Calculated properties

Crystal, Space group, System, Functional, Remark, Result, expt.
monoclinic Ba₂LaZrO₆, "C2/m, No. 12", -, optB88-vdW, -, average DOS within approximately ±0.2 eV of the Fermi level 1.079 states/eV per atom, -
trigonal LuMn₂O₆, "P3̄1m, No. 162", -, r²SCAN, -, lowest q = 0 optical phonon frequency ν_opt (minus sign if imaginary) 144.6 cm^-1, -
cubic NbMn, "Pm3̄m, No. 221", -, PET-OMat-S (machine-learned potential), -, V/N 14.5 A^3/atom, -
monoclinic TaNS, "C2/m, No. 12", -, HSE06, -, theoretical energy gap 1.95 eV, -
tetragonal FePt₂Ni, "P4/mmm, No. 123", uniaxially strained by -0.75% along [001], OFR2, -, average DOS within approximately ±0.2 eV of the Fermi level 0.775 states/eV per atom; avg. Fermi velocity vF 3.645 10⁵ m/s; near-EF spin polarization -54.44 %; max. atomic spin moment ms 3.199 Bohr magnetons; E_strain 0.460 meV per atom; axial stress under uniaxial loading (tensile positive) -1.258 GPa, -
trigonal RbYSnBr₆, "P312, No. 149", using the RbScSnBr₆ cell parameters, LDA, -, theoretical energy gap 3.36 eV, -
A15 W, -, uniaxially strained by +1% along [110], r²SCAN, -, mass density 18.86 g cm⁻³; mean nearest-neighbor separation 2.600 angstrom; shortest W–neighbor distance in the first coordination shell 2.524 angstrom; maximum first-shell bond length around tungsten 3.114 angstrom; average lateral strain -0.321 %, "unstrained W (β-W (A15), Pm-3n): density = 19 g/cm³ (X-ray density from lattice constant)"
monoclinic CdBi₂Te₂Se₂, "C2, No. 5", -, HSE06, -, V/N 32.0 A^3/atom, -
tetragonal HfNi₂Si₂, "I4/mmm, No. 139", -, BLYP, -, formation energy -0.57 eV/atom, -
orthorhombic BiSbIn₂O₆, "Pmn2₁, No. 31", uniaxially strained by -1% along [001], PET-OMat-S (machine-learned potential), -, V/N 14.0 A^3/atom, -
rhombohedral Ti₂N, "R3̄m, No. 166", -, BLYP, -, lowest q = 0 optical phonon frequency ν_opt (minus sign if imaginary) 208.5 cm^-1, -
Ta3W5, P4/mmm, -, r²SCAN+SOC, -, formation energy -0.11 eV/atom, -
monoclinic SnSi₂, "P2/m, No. 10", -, WC, -, theoretical energy gap 0.00 eV, -
tetragonal ZnBeSi₂As₄, "I4̄, No. 82", -, HSE06, -, theoretical minimum direct band gap 1.761 eV, -
tetragonal V₂Co, "I4/mcm, No. 140", -, PET-OMat-S (machine-learned potential), without LO-TO splitting, highest Γ-point phonon frequency 372 cm^-1, -
tetragonal B₂PAs, "P4̄m2, No. 115", pressure: 4 GPa, LDA, doubtful, direction-averaged optical dielectric constant 9.475; isotropically averaged refractive index n(λ → ∞) 3.078, -
full-Heusler VRu₂Si, -, pressure: 7.5 GPa, LDA, not the ground state, magnetic moment per atom 0.14 μB/atom, -
LaY2LuO6, P3m1, -, PBEsol, doubtful, me* 1.56 mₑ, -
orthorhombic BaCa₂Zn₂, "Cmmm, No. 65", -, MACE-MPA-0 (machine-learned potential), doubtful: it relaxed to a cell whose proportions differ from the given one's by over 8%, formation energy -0.18 eV/atom, -
Pt4Si3Ge, R3m, -, r²SCAN, -, V/N 15.2 A^3/atom, -
triclinic MgZnCdO₃, "P1, No. 1", -, SOGGA, -, formation energy -1.65 eV/atom, -
tetragonal Sc₂N, "I4₁/amd, No. 141", -, HSE06, doubtful: it includes the strain energy of another functional's geometry, energy difference ΔE with respect to the P63mc phase 13.83 meV per atom, -
cubic PbWF₆, "Fm3̄m, No. 225", using the CaWF₆ cell parameters, LDA, -, lowest q = 0 optical phonon frequency ν_opt (minus sign if imaginary) -162.1 cm^-1, -
4H-SiC, P63mc, +1% biaxial strain in the (10-10) plane, rSCAN, -, theoretical energy gap 2.47 eV, "unstrained SiC (4H polytype, P63mc): band gap = 3.26 eV"
NiGe, P4/nmm, -, PBEsol, -, average DOS within approximately ±0.2 eV of the Fermi level 0.331 states/eV per atom; avg. Fermi velocity vF 5.758 10⁵ m/s, -
trigonal Cr₂O, "P3̄m1, No. 164", -, HISS, not the ground state; doubtful, average DOS within approximately ±0.2 eV of the Fermi level 0.411 states/eV per atom; avg. Fermi velocity vF 6.268 10⁵ m/s, -
h-TiAl₂, -, (100)-plane biaxial strain: -1%, AM05, -, "average DOS within approximately ±0.2 eV of the Fermi level 0.451 states/eV per atom; E_strain 2.353 meV per atom; average in-plane normal stress (+ tensile, − compressive) -2.422 GPa", -
orthorhombic In₅GaP₆, "C222, No. 21", -, LDA, -, hole effective mass (harmonic mean over directions) 0.097 mₑ, -
monoclinic PbO₂, "C2/m, No. 12", uniaxially strained by +1% along [010], PET-OMat-S (machine-learned potential), -, lowest q = 0 optical phonon frequency ν_opt (minus sign if imaginary) 71.49 cm^-1, -
cubic ordered LaSb₀.₇₅As₀.₂₅, "Pm3̄m, No. 221", -, PBEsol, -, mass density 6.391 g cm⁻³; mean nearest-neighbor separation 3.186 angstrom; lattice parameter along the a axis 6.372 angstrom; average bond length from Sb to its 6 closest atoms 3.186 angstrom; average bond length from As to its 6 closest atoms 3.186 angstrom, -
trigonal Ga₂B₄As₃Sb₃, "P3m1, No. 156", -, LDA, -, V/N 18.3 A^3/atom, -
rhombohedral Pb₅SSeTe₃, "R3m, No. 160", -, HSE06, -, formation energy -0.34 eV/atom, -